1. Nb3S4 (space group P63/m), B substituting for S (6-fold site), 1 in 16: r2SCAN+D3(BJ)+SOC density of states within about 0.4 eV of the Fermi energy 0.397 states/eV per atom
2. As3 Ge1 In1 Zn1 (space group Cm): DFT (PBEsol) density of states within about 0.4 eV of the Fermi energy 0.074 states/eV per atom
3. Pd8In2Bi (space group P4/mmm), neutral In vacancy, 33-atom cell: hybrid DFT (HSE06) density of states within about 0.4 eV of the Fermi energy 0.394 states/eV per atom
4. Ag5 Pd4 Sn3 (space group P3m1), Cd incorporated on the Ag sublattice (site 2 of 5), 1 in 20: DFT (r2SCAN) density of states within about 0.4 eV of the Fermi energy 0.359 states/eV per atom
5. Sr2Pt4GaAl3 (space group P-4m2), neutral Pt vacancy (site 2 of 3), 30-atom cell: DFT (LDA) density of states within about 0.4 eV of the Fermi energy 0.473 states/eV per atom
6. Al5 Co4 Cu1 (space group C2/m): DFT (r2SCAN) density of states within about 0.4 eV of the Fermi energy 0.510 states/eV per atom
7. Cu3 Ga4 In1 Y2 (space group C222), Sn incorporated on the Ga sublattice (site 1 of 3), 1 in 12: BEEF-vdW density of states within about 0.4 eV of the Fermi energy 0.357 states/eV per atom
8. As2 Hf4 P1 Sb1 (space group P-6m2), Pb incorporated on the Sb sublattice, 1 in 4: DFT (r2SCAN) density of states within about 0.4 eV of the Fermi energy 0.307 states/eV per atom
9. Pt2 Se4 Te2 Zr1 (space group P3m1), Sc incorporated on the Zr sublattice, 1 in 4: r2SCAN+D3(BJ) density of states within about 0.4 eV of the Fermi energy 0.159 states/eV per atom
10. V5 W11 (space group P4/mmm), neutral W vacancy (site 1 of 4), 32-atom cell: hybrid DFT (HSE06) density of states within about 0.4 eV of the Fermi energy 0.518 states/eV per atom
11. Au1 C1 Ir1 Y2 (space group P4/mmm), Ni incorporated on the Au sublattice, 12.5% Ni: MGGAC density of states within about 0.4 eV of the Fermi energy 0.360 states/eV per atom
12. Bi2 Pt1 Sc6 (space group P31m), neutral interstitial Bi, 27-atom cell: DFT (PBEsol) density of states within about 0.4 eV of the Fermi energy 0.987 states/eV per atom
13. Pt1 Ru6 (space group C2/m), neutral interstitial H atom, 35-atom cell: DFT (r2SCAN) density of states within about 0.4 eV of the Fermi energy 0.952 states/eV per atom
14. As1 S2 Sc3 (space group C2/m): HSE03 density of states within about 0.4 eV of the Fermi energy 0.382 states/eV per atom
15. Zr3Ta2WC6 (space group P1): DFT (r2SCAN) density of states within about 0.4 eV of the Fermi energy 0.291 states/eV per atom
16. Ca1 O4 Rh3 (space group Pm-3n): hybrid DFT (HSE06) density of states within about 0.4 eV of the Fermi energy 0.420 states/eV per atom
17. Al3 Sc3 Si2 Zn1 (space group P-62m): TASK density of states within about 0.4 eV of the Fermi energy 0.404 states/eV per atom
18. Cu2 Ge1 P2 Si1 Zr2 (space group P-4m2): DFT (PBEsol) density of states within about 0.4 eV of the Fermi energy 0.168 states/eV per atom
19. Al3 Zn3 Zr2 (space group Pmmm): DFT (r2SCAN) density of states within about 0.4 eV of the Fermi energy 0.274 states/eV per atom
20. Nb2CuC MAX phase: DFT (r2SCAN) density of states within about 0.4 eV of the Fermi energy 0.624 states/eV per atom
21. Mo1 Pd6 Zn1 (space group P4/mmm), neutral Zn vacancy, 32-atom cell: DFT (PBEsol) density of states within about 0.4 eV of the Fermi energy 0.716 states/eV per atom
22. Ag1 Al1 (space group P3m1), Zn incorporated on the Al sublattice (site 1 of 3), 3.7% Zn: mBEEF density of states within about 0.4 eV of the Fermi energy 0.290 states/eV per atom
23. L12 Ni3Fe (space group Pm-3m): DFT (r2SCAN) density of states within about 0.4 eV of the Fermi energy 0.603 states/eV per atom, spin polarization around the Fermi energy -60.24 %, highest spin moment of any atom 3.210 Bohr magnetons [expt.: ordered moment 2.75 μB (for Fe, neutron diffraction)]
24. Ge3 Ni1 Pt4 Sr2 (space group P-4m2), neutral interstitial Sr, 30-atom cell: hybrid DFT (HSE06) density of states within about 0.4 eV of the Fermi energy 0.375 states/eV per atom